DFT results

DFT-r2SCAN gives substitutional antimony on the titanium site (Sb(Ti)) in Ti2GeO6 (space group No. 136) (1 out of 8) a unit-cell parameter a of 4.544 Å, a lattice parameter c of 8.870 Å, an average bond length at the dopant site (6 nearest neighbors) of 1.979 Å and a relative change in volume per atom of 1.162 %.
DFT-r2SCAN predicts that 2H-CuScO2 (space group No. 194) has a unit-cell parameter a of 3.225 Å and a lattice parameter c of 11.39 Å. Measurements on it find a = 3.216, c = 11.407 Å (100 K, diffraction).